Calculated properties

PBEsol run on Sn2Ge5C (#6) finished: density of states within about 0.4 eV of the Fermi energy = 0.253 states/eV per atom
HSE06@PBE run on wurtzite InP (P63mc), (11-20) surface, 8.4 Å film finished: IP = 5.77 eV; vs lab value: InP (F-43m): ionisation energy = 5.7 eV (photoemission threshold)
PBE run on K2NaNb3O9 (#156), neutral vacant O site (site 3 of 3), 30-atom supercell, elemental reference states finished: ΔEf = 4.85 eV
PBEsol run on Pt3Au (#65), Ag on the Pt site (next to 2 Au and 10 Pt), 4.17% Ag doping finished: density of states within about 0.4 eV of the Fermi energy = 1.041 states/eV per atom
PBEsol run on ThCo2Si2(100) surface (#139), slab thickness = 6.0 Å finished: E_vac − EF = 4.16 eV
r²SCAN run on In3Ga3As5Sb (#156), Ge on the As site (site 1 of 5), 1 out of 20 (remark: doubtful: the moment doesn't fit the electron count, so bands are partly filled on this k-mesh) finished: net magnetic moment of the simulation cell (spin only) = 0.763 Bohr magnetons, maximum local spin moment = 0.061 Bohr magnetons
PBEsol run on zinc-blende gallium bismuthide(110) surface, slab thickness = 9.0 Å (remark: doubtful: the gap is so narrow that the bands may be crossed or inverted) finished: computed E_gap = 0.06 eV
revPBE run on FeNiB2 (P21/m) finished: density of states within about 0.2 eV of the Fermi energy = 0.380 states/eV per atom
r²SCAN run on InB3P2Sb2 (R3m), (11-20) surface, 5.6 Å film finished: computed E_gap = 0.00 eV
PBE run on Ge2Si3 (P-1), In substituting for Ge (next to 2 Ge and 2 Si), 1 in 16 (remark: doubtful) finished: energy of substitution = 0.89 eV
GFN1-xTB (tight binding) run on Nb2W2S5Se3 (Pm) (remark: doubtful: the average over energy may be far from the value at the Fermi level itself, and can even change the other way) finished: density of states within about 0.4 eV of the Fermi energy = 0.517 states/eV per atom
PET-OMAD-S (machine-learned potential) run on SiGe7 (#146) finished: mixing energy relative to Si and Ge in the Ia-3 structure = 6.744 meV per atom
PBE run on TiNbO4 (#119) finished: maximum local spin moment = 0.324 Bohr magnetons
SevenNet-0 (machine-learned potential) run on Mn2SbBi (#187) finished: modulus of rigidity (Hill average) = 26.13 GPa, aggregate Young's modulus Y (VRH) = 66.71 GPa, elastic stiffness constant C11 = 76.23 GPa, elastic stiffness constant C12 = 40.55 GPa, elastic stiffness constant C13 = 30.00 GPa, elastic stiffness constant C33 = 94.87 GPa
PBEsol run on Cd3PbS2Se2 (#139) finished: mean atomic volume = 22.5 Å³ per atom
LAK run on SrLa2P2Cl2 (#9), neutral interstitial P, 28-atom supercell, elemental reference states (remark: doubtful: it includes the strain energy of another functional's geometry) finished: ΔEf = 2.44 eV
TPSS run on r-BN (R3m), sheet, 1 layer (remark: doubtful) finished: electron effective mass m* = 0.95 m₀
PBEsol run on rock-salt LiBr (Fm-3m), Cl substituting for Br, 1 in 16 finished: unit-cell edge length a = 5.392 Å, avg. dopant–NN distance (6 neighbors) = 2.617 Å, atomic volume change ΔΩ/Ω0 = -1.040 %
r²SCAN run on TiClF(11-20) surface (#194), slab thickness = 6.1 Å (remark: doubtful: it includes the strain energy of another functional's geometry) finished: surface formation energy = -0.44 J/m²
r2SCAN+rVV10 run on iron monosilicide, (001)-oriented slab, with a thickness of about 9 Å (remark: doubtful) finished: computed E_gap = 0.00 eV
SCAN run on Mg3H2Cl4, (100)-oriented slab, thickness ≈ 7 Å, indices referred to the ordered cell finished: IP = 7.78 eV
r²SCAN run on CsBe2BO3F2 (#155), neutral vacant F site, 36-atom supercell finished: computed width of the largest electronic gap close to EF = 5.001 eV, computed gap between the highest occupied and lowest unoccupied levels = 1.082 eV; vs lab value: undoped CsBe2BO3F2 (R32): optical gap = 8.23 eV (UV absorption edge)
r²SCAN run on LaNiGa2 (#65) finished: computed E_gap = 0.00 eV
MACE-MPA-0 (machine-learned potential) run on YCuOTe(11-20) surface (#156), slab thickness = 4.0 Å finished: surface formation energy = 0.34 J/m²
LAK run on Hf2Zr2TiWN6 (#5) (remark: doubtful: it includes the strain energy of another functional's geometry) finished: E_form = -1.49 eV/atom
PBEsol run on CdZn3O4 (#156), neutral vacant O site (site 1 of 4), 32-atom supercell, elemental reference states finished: ΔEf = 3.44 eV
PBEsol+D3 run on In3Al2AsSb4 (#8), Cd on the In site (site 2 of 3), 1 out of 9 (remark: doubtful: it includes the strain energy of another functional's geometry) finished: energy of substitution = 0.48 eV
r²SCAN run on Nb2AsP(010) surface (#44), slab thickness = 11.9 Å finished: density of states within about 0.2 eV of the Fermi energy = 0.477 states/eV per atom
LAK run on pyrite-type magnesium ditelluride(111) surface, slab thickness = 12.3 Å (remark: doubtful: it includes the strain energy of another functional's geometry) finished: surface formation energy = 0.72 J/m²
PBEsol run on Ge2SiC (#8) finished: E_form = 0.46 eV/atom
PBE run on low cristobalite (silicon dioxide) finished: computed E_gap = 5.53 eV; vs lab value: SiO2 (quartz, P3121): band gap = 9.0 eV (approximate)
PET-OMAD-S (machine-learned potential) run on RbTl2Bi (#139), neutral vacant Rb site, -0.8% biaxial (001) strain, 32-atom supercell, elemental reference states finished: ΔEf = 0.75 eV